At the GFN1-xTB (tight binding) level, monoclinic Ga3AlN4 (Pm) (+2.4% uniaxial strain parallel to [010]) shows a volume of 13.0 Å³/atom. At the DFT-PBEsol level, Pd3Au2InSn2 (Pmm2) shows a density of states within about 0.2 eV of the Fermi level of 0.337 states/eV per atom. According to PET-OMat-S (machine-learned potential), NbP (I41md) (-2% biaxial strain in the (110) plane) (remark: without LO-TO splitting) has a highest zone-center phonon frequency of 406 cm-1. Experimentally, unstrained NbP (I41md) has a highest zone-centre phonon of 391 cm⁻¹ (single crystal, Raman at room temperature). According to SevenNet-0 (machine-learned potential), a nanosheet of BiInS3 has a mean in-plane Young's modulus of the sheet of 46.83 N/m. According to MACE-MPA-0 (machine-learned potential), CuIn (Pm-3m) has a volume of 17.8 Å³/atom. At the DFT-PBEsol level, tetragonal VFeN2 (P-4m2) (-1% uniaxial strain parallel to [100]) shows a lattice constant c of 4.226 Å, a density of 5.707 g/cm³, a mean distance to the nearest neighbour of 1.843 Å, a shortest distance from N to its first shell of neighbours of 1.831 Å, a longest distance from N to its first shell of neighbours of 1.876 Å and a mean transverse strain of 0.406 %. At the PET-OMat-S (machine-learned potential) level, BaSc2SnO6 (R32) (remark: without LO-TO splitting) shows a highest zone-center phonon frequency of 710 cm-1. At the DFT-PBE level, orthorhombic CoNiCu2 (Pmm2) (+1.5% strain along the [001] axis, no transverse cell relaxation) shows a mean distance to the nearest neighbour of 2.491 Å, a shortest distance from Co to its first shell of neighbours of 2.491 Å and a longest distance from Co to its first shell of neighbours of 2.571 Å.